Simulation summary

formula  space group  case  method  remark  result  expt.
ScTaO4  P-4m2  -  LDA  without LO-TO splitting  highest zone-center phonon frequency 697 cm-1  -
W2MoReSe8  P3m1  uniaxially strained by -2% along [1-100]  PBE+D3(BJ)  -  density of states within about 0.4 eV of the Fermi level 0.245 states/eV per atom; largest spin moment on one atom 0.000 μB; energy relative to the unstrained cell 4.192 meV/atom; uniaxial stress, positive in tension -3.273 GPa  -
Hf4WC5  R-3m  -  GGA-PBE  -  density 13.16 g/cm³; mean distance to the nearest neighbour 2.280 Å; lattice constant a 3.244 Å; lattice constant c 39.78 Å; mean distance from the Hf site to its 6 nearest neighbours 2.312 Å  -
SnTiO2Se  Pmm2  -  LDA  -  formation energy -1.8 eV/atom  -
NbSe2Br2  C2/m  (001)-plane biaxial strain: +3.6%, cell clamped out of plane  LDA  -  calculated smallest direct gap 0.692 eV  -
Au4PF  P-43m  -  GGA-PBEsol  -  calculated band gap 0.4 eV  -
zirconium(IV) telluride  -  freestanding sheet, uniaxial strain of +1% parallel to the shortest primitive vector  r²SCAN  -  density of states within about 0.2 eV of the Fermi level 0.276 states/eV per atom  -
GeSi2N4  P21/m  ε = +2.4% along [001], all other strain components zero  GGA-PBE  doubtful  energy relative to the unstrained cell 7.150 meV/atom  -
Mg3CdGe4O8  Pm  -  SevenNet-0 (machine-learned potential)  without LO-TO splitting  highest zone-center phonon frequency 665 cm-1  -
MgGeO3  R32  -  SevenNet-0+D3(BJ) (machine-learned potential)  -  volume 10 Å³/atom  MgGeO3 (C2/c): volume 10.88 Å³/atom (293 K, diffraction)
α-scandium  -  -  PW91  -  volume 24 Å³/atom  volume 24.81 Å³/atom (diffraction)
WNiSi4  R-3m  at 2.5 GPa  GGA-PBEsol  -  lattice constant a 3.689 Å; lattice constant c 21.53 Å; density 6.967 g/cm³; mean distance to the nearest neighbour 2.324 Å  -
α-Si3N4  P31c  -1% biaxial strain in the (11-20) plane  MACE-MPA-0 (machine-learned potential)  -  energy relative to the unstrained cell 3.124 meV/atom; mean in-plane stress, positive in tension -4.748 GPa  -
ZnHfF6  Fm-3m  -3.6% biaxial strain in the (110) plane, other dimensions held  GGA-PBE  doubtful  energy relative to the unstrained cell 29.75 meV/atom  -
ScNaF4  R-3m  ε = +2.4% along [0001], all other strain components zero  GGA-PBE  -  mean distance to the nearest neighbour 2.161 Å; shortest distance from F to its first shell of neighbours 2.017 Å; longest distance from F to its first shell of neighbours 2.683 Å  -
SrY2Ta2O9  I4/mmm  at 4 GPa  GGA-PBEsol  -  volume 13 Å³/atom  -
InGa2P3  P3m1  8 GPa  GGA-PBE  -  volume 21 Å³/atom  -
CdHgBe2S4  P3m1  uniaxially strained by +0.75% along [0001]  HSE06@PBE  -  calculated band gap 1.8 eV  -
GeSi4C4Sn  Imm2  -  r²SCAN  doubtful: the k-mesh, or the interpolation on it, may be too coarse  density of states within about 0.2 eV of the Fermi level 0.135 states/eV per atom  -
β-tridymite silicon dioxide  -  (0001) biaxial strain, ε = -1.2%  non-SCC DFTB (tight binding)  -  energy relative to the unstrained cell 4.353 meV/atom; mean in-plane stress, positive in tension -3.603 GPa  -
BaPbTi2O6  Amm2  -  PBEsol+U  doubtful  volume 13 Å³/atom  -
Cr2F5  C2/c  -  GGA-PBEsol  -  largest spin moment on one atom 3.642 μB  ordered moment 3.59 μB (for Cr, the larger of two sites', assigned to Cr²⁺, at 2 K, by neutron diffraction, on a powder)
TiSi2O6  C2  -  RPBE  -  calculated smallest direct gap 4.158 eV  -
V3Mo  Fm-3m  -  GGA-PBEsol  -  density of states within about 0.2 eV of the Fermi level 1.392 states/eV per atom; mean Fermi velocity 4.267 10⁵ m/s  -
Ga2AsSb  R3m  on the lattice of In2AsSb  GGA-PBE  -  mean distance to the nearest neighbour 2.706 Å; mean distance from the Ga site to its 4 nearest neighbours 2.770 Å  -
CaTiO3  Amm2  -  GGA-PBEsol  -  density 3.918 g/cm³; mean distance to the nearest neighbour 1.967 Å; lattice constant a 3.827 Å; lattice constant b 5.432 Å; lattice constant c 5.543 Å; mean distance from the Ca site to its 12 nearest neighbours 2.747 Å  CaTiO3 (Pnma): density 4 g/cm³
PtCoGeSi  P4mm  -  PET-OMat-S (machine-learned potential)  without LO-TO splitting  highest zone-center phonon frequency 370 cm-1  -
HgP2  P43212  -  PET-OMat-S (machine-learned potential)  -  volume 24 Å³/atom  -
WMo2C3  P-6m2  -  r²SCAN  -  bulk modulus 377 GPa  -
InVSe4  P21/c  spins alternating (001) planes  GGA-PBEsol  -  density of states within about 0.4 eV of the Fermi level 0.600 states/eV per atom; largest spin moment on one atom 1.062 μB; energy relative to the ferromagnetic start 61.99 meV per V atom  -
Hf4ZnSn  C2/m  +3% biaxial strain in the (001) plane  GGA-PBEsol  -  volume 21 Å³/atom  -
MoN  P63mc  -  GGA-PBEsol  without LO-TO splitting  highest zone-center phonon frequency 734 cm-1  -